Computed values

When Ga5N6Sc (P3m1) is calculated with r²SCAN0, the calculated smallest direct gap is 4.024 eV.
When ordered GeS0.5Se0.5 (Pmn2_1) is calculated with r²SCAN (remark: doubtful: it includes the strain energy of another functional's geometry), the energy of formation is -0.21 eV per atom.
When cubic Sn3Y (-3.6% uniaxial strain along [111]) is calculated with GGA-PBE, the volume is 26.1 Å³ per atom.
When MgZnO2 (Cm) is calculated with TPSS (remark: doubtful), the hole mass (harmonic mean over directions) is 0.866 m_e.
We ran WC on Ruddlesden–Popper FFeO3Sr2 (spins ferromagnetic) (remark: doubtful: it includes the strain energy of another functional's geometry) and found that its energy of formation is -2.56 eV per atom.
We ran rVV10 on CrS4W (P-6m2) and found that its density is 5.692 g/cm³, its mean distance to the nearest neighbour is 2.381 Å, its lattice constant a is 3.156 Å, its lattice constant c is 12.31 Å and its mean distance from the W site to its 6 nearest neighbours is 2.429 Å.
When wurtzite gallium antimonide is calculated with MS2, the energy of formation is -0.13 eV per atom. Measurements on GaSb (F-43m) find a formation enthalpy of -43.9 kJ/mol (298 K).
When Cd6S3Se2Te (Cm) (+1% biaxial strain in the (001) plane) is calculated with MACE-MPA-0 (machine-learned potential), the energy relative to the unstrained cell is 1.010 meV/atom and the mean in-plane stress, positive in tension is 0.555 GPa.
When 14H-silicon carbide (+0.8% uniaxial strain along [1-100]) is calculated with PET-OMat-S (machine-learned potential), the energy relative to the unstrained cell is 0.921 meV/atom and the uniaxial stress, positive in tension is 3.553 GPa.
When Nb3Al3C5 (P63/mmc) is calculated with PET-MAD-S 1.6 (machine-learned potential), the volume is 11.3 Å³ per atom.
When luzonite Ga0.75Al0.25As (-1.2% biaxial strain in the (001) plane) is calculated with r²SCAN, the calculated band gap is 1.35 eV. When Ga0.75Al0.25As (alloy, F-43m) is measured, the band gap is 1.81 eV (film, 300 K, direct, reflectivity).
When CMoNZr (P4/mmm) is calculated with PET-OMAD-S (machine-learned potential), the energy of formation is -0.86 eV per atom.
When ordered Ba0.6Sr0.4MnO3 (P-3m1) is calculated with PBE+U, the volume is 12.7 Å³ per atom.
We ran MACE-MPA-0 (machine-learned potential) on MoN5Zr4 (R-3m) and found that its bulk modulus is 238 GPa.
When O8Pb6Si (P6_3mc) is calculated with r²SCAN (remark: doubtful: it includes the strain energy of another functional's geometry), the energy of formation is -1.64 eV per atom.
When 1T-tin diselenide is calculated with PBE+D3, the volume is 26.9 Å³ per atom. When SnSe2 (P-3m1) is measured, the volume is 25.73 Å³/atom (diffraction).